Calculations on the 193Ir nuclear gamma resonance (NGR) spectrum of Ir₂In₂Ga (Immm, no. 71) with r2SCAN meta-GGA yield a quadrupole splitting (Ir) of -3.46 mm/s, a field gradient Vzz (Ir) of -22.0 ×10²¹ V/m² and a field gradient's asymmetry (Ir) of 0.36.
Calculations on Fd-3m Ge(111) on P-3m1 CaZn2As2(0001) with r2SCAN+rVV10 yield a work of separation of 1.20 J/m² and an interface dipole of 0.17 eV.
With r2SCAN meta-GGA, we obtain for Mn₂PtAuSb₂ (R3m, no. 160) a field gradient Vzz (Pt) of 0.92 ×10²¹ V/m², a field gradient's asymmetry (Pt) of 0.00, a field gradient Vzz (Au) of -0.31 ×10²¹ V/m², a field gradient's asymmetry (Au) of 0.00, a quadrupole coupling size (Au) of 4.09 MHz and a highest NQR line (Au) of 2.04 MHz.
With r2SCAN+rVV10 and r2SCAN, we obtain for Ag2ZnGeTe4 (I-4) a hole polaron mass of 0.20 m_e.
When Bi2Se3 (R-3m) is measured, a = 4.14, c = 28.7 Å (tetradymite, 298 K). Calculations on rhombohedral Bi2Se3 (R-3m) with HSE06 hybrid DFT yield a lattice constant a of 4.147 Å and a lattice constant c of 31.371 Å.
With r2SCAN+rVV10, we obtain for ScNb₆Cl₁₈ (R3̄, no. 148) an electron density of states mass of 12 m_e, an effective density of conduction states at 300 K of 1e+21 per cm³, a distance to the next conduction band of its spin of 0.74 eV, a hole density of states mass of 9.8 m_e and an effective density of valence states at 300 K of 7.7e+20 per cm³.
As measured, EuRh2Si2 (I4/mmm) has a Néel temperature of 24.5 K (for Eu, of the Eu moments, by magnetic susceptibility, on a single crystal) and a Curie-Weiss temperature of 22 K. Calculations on EuRh₂Si₂ (I4/mmm, no. 139) with r2SCAN+U yield a Neel temperature of 22 K, a mean field temperature of 29 K, a Curie Weiss temperature of 7.6 K and a magnon bandwidth of 3.8 meV.
With r2SCAN + SOC, we obtain for Na₃CoCr₃S₈ (R3̄m, no. 166) an orbital moments (spins along c, Cr) of -0.019 μB and an orbital moments (spins along a, Cr) of -0.018 μB.
Calculations on Ba2CaSi4B2O14 (I-42m) (at 300 K) with r2SCAN meta-GGA yield a heat capacity weighted anharmonic linewidth percent of frequency of 1.8.
With r2SCAN with HSE06 band edges, we obtain for Cl on O's site in Sc11Nb3O24 (P1) (site 1a at 0.47 0.15 0.01, in the growth that favours it most) (remark: further charges may be stable) a formation energy with Fermi level at valence band top (charge +1) of -1.80 eV.
With HSE06 hybrid DFT, we obtain for K₃Li₂ScF₉ (P3̄m1, no. 164) a theoretical band gap of 0.25 eV.
With r2SCAN + SOC, we obtain for electrons in Ca3Rh8B6 (Fmmm) (remark: The undoped crystal's own electrons and holes change the coefficient by 10 μV/K or more up to 10²¹ per cm³ at 300 K, up to 10²¹ at 600 K and up to 10²¹ at 900 K, and the second set's often at heavier doping and lower temperature too. Those values, of which some even have their sign reversed, hang on the overlap, and on giving electrons and holes the same relaxation time. r2SCAN can close a real gap) a Seebeck coefficient at 900 K (doping 1e+21 per cm³) of 3 μV/K.
With r2SCAN shifted to the HSE06 gap, we obtain for SrGaIrO5 (C2/c) a direct absorption at 589 nm of 24 per μm.
Calculations on Cl on O's site in Cd2ZnO3 (Imm2) (site 2b at 0 0.5 0.72, in the growth that favours it most) with r2SCAN with HSE06 band edges (remark: further charges may be stable; Its formation energy is below zero at every Fermi level, so either the crystal takes up this defect in bulk, or a competing phase that would limit it isn't listed) yield a formation energy with Fermi level at valence band top (charge +1) of -1.56 eV and a formation energy with Fermi level at valence band top (charge 0) of -0.31 eV.
Calculations on the 193Ir nuclear gamma resonance (NGR) spectrum of BaIrIn₆ (P4/mmm, no. 123) with r2SCAN meta-GGA yield a quadrupole splitting (Ir) of 0.08 mm/s.
With r2SCAN meta-GGA, we obtain for Nb₂Ir₂Au (P4/mbm, no. 127) a field gradient Vzz (Ir) of 1.58 ×10²¹ V/m² and a field gradient's asymmetry (Ir) of 0.19.
With r2SCAN with HSE06 band edges, we obtain for Bᵢ in orthorhombic BiB₃O₆ (at the chemical potential limit most favorable to the defect) (remark: further charges may be stable) a formation energy with Fermi level at valence band top (charge +3) of -5.34 eV, a formation energy with Fermi level at valence band top (charge +2) of -2.14 eV, a formation energy with Fermi level at valence band top (charge +1) of 0.95 eV, a formation energy with Fermi level at valence band top (charge 0) of 5.70 eV and a formation energy with Fermi level at valence band top (charge -1) of 11.01 eV.
With HSE06 + SOC, we obtain for orthorhombic perovskite CaZrS₃ a undoped Seebeck coefficient (a, 900 K) of -661 μV/K, a undoped Seebeck coefficient (b, 900 K) of 186 μV/K and a undoped Seebeck coefficient (c, 900 K) of -356 μV/K.
Calculations on SrRhIrP₂ (I4̄m2, no. 119) with r2SCAN meta-GGA yield a field gradient Vzz (Rh) of -0.21 ×10²¹ V/m² and a field gradient's asymmetry (Rh) of 0.00.
With r2SCAN meta-GGA, we obtain for ZrCo2Al5 (I4/mmm) a spin wave stiffness of 492 meV Å² and an exchange stiffness of 0.91 pJ/m.
With r2SCAN+rVV10, we obtain for Cmcm Fe3Al2Si4(010) on Pnma Sr3GeO(100) an interface dipole of 2.33 eV.
Calculations on interstitial Ge in TiGeO4 (P21/c) (in the growth that favours it most) with r2SCAN with HSE06 band edges (remark: further charges may be stable) yield a formation energy with Fermi level at valence band top (charge +2) of -1.99 eV.
Calculations on Na₃Ce₃TiS₈ (R3̄m, no. 166) with HSE06 hybrid DFT yield a theoretical least direct gap of 2.14 eV.
Calculations on YNi₄Ag (F4̄3m, no. 216) with r2SCAN meta-GGA yield a spin wave stiffness of 484 meV Å² and an exchange stiffness of 3.3 pJ/m.
With HSE06 hybrid DFT, we obtain for a random alloy of ZnSn0.875Si0.125P2 (I-42d) a theoretical gap bowing of 0.66 eV.
Calculations on Gd_Cd in CdZnTe₂ (P3m1, no. 156) with r2SCAN+rVV10 with HSE06 band edges (remark: 4f levels left out) yield a transition level above valence band (+1/0) of 1.67 eV and a transition level below conduction band (+1/0) of 0.02 eV.
Calculations on Sr₂La₆Cu₃IrO₁₆ (C2/m, no. 12) with r2SCAN+U yield a field gradient Vzz (Ir) of -20.4 ×10²¹ V/m² and a field gradient's asymmetry (Ir) of 0.33.
With r2SCAN with HSE06 band edges, we obtain for W_Nb in CuNb₃O₈ (P2₁/c, no. 14) (Wyckoff position 4e (0.25, 0.75, 0.42), at the chemical potential limit most favorable to the defect) (remark: further charges may be stable) a formation energy with Fermi level in mid gap of 0.86 eV.
Calculations on Zr₂FeP (P2₁/m, no. 11) with r2SCAN meta-GGA yield a Curie Weiss temperature of 108 K.
With r2SCAN meta-GGA, we obtain for the 193Ir nuclear gamma resonance (NGR) spectrum of IrPdSn₄ (P4/mmm, no. 123) a quadrupole splitting (Ir) of 0.55 mm/s, a field gradient Vzz (Ir) of 3.56 ×10²¹ V/m² and a field gradient's asymmetry (Ir) of 0.00.
Calculations on SnSiSe₄ (P4̄2c, no. 112) with HSE06 + SOC yield a undoped conductivity over relaxation time (a, 600 K) of 6.7e-05 ×10¹⁸ per Ω m s and a undoped conductivity over relaxation time (c, 600 K) of 7e-05 ×10¹⁸ per Ω m s.
Calculations on WMoS₄ (P3̄m1, no. 164) with HSE06 + SOC yield a undoped conductivity over relaxation time (600 K) of 1.7e-05 ×10¹⁸ per Ω m s.